{"formula": "Ba5Cl2Br8", "sg": "#85", "xc": "PBEsol", "elastic constant C33 [GPa]": 23.41, "elastic constant C44 [GPa]": 12.18, "Poisson's ratio (Hill average)": 0.300, "longitudinal speed of sound in a polycrystal [km/s]": 2.941, "transverse speed of sound in a polycrystal [km/s]": 1.571, "elastic Debye temperature [K]": 161.6}
{"formula": "Cu2GaAlO4", "sg": "P-3m1", "xc": "PBEsol", "elastic constant C33 [GPa]": 539.1, "elastic constant C44 [GPa]": 33.42}
{"formula": "alpha-Sc", "xc": "PBE", "elastic constant C33 [GPa]": 100.4, "elastic constant C44 [GPa]": 29.97, "Poisson's ratio (Hill average)": 0.254, "longitudinal speed of sound in a polycrystal [km/s]": 5.654, "transverse speed of sound in a polycrystal [km/s]": 3.246, "elastic Debye temperature [K]": 368.9, "experimental value": "C33 107 GPa (single crystal), C44 27.7 GPa (295 K, measured values compiled by Hearmon), Poisson's ratio 0.28 (α), longitudinal speed of sound 5.57 km/s (polycrystal, transducer transit time), transverse speed of sound 3.07 km/s, Debye temperature 345.3 K"}
{"formula": "rutile GeO2", "case": "5 GPa", "xc": "r2SCAN", "elastic constant C33 [GPa]": 614.6, "elastic constant C44 [GPa]": 166.9, "experimental value": "GeO2 (P42/mnm) at ambient pressure: C33 599.4 GPa (single crystal, ultrasonics), C44 161.5 GPa (single crystal, ultrasonics)"}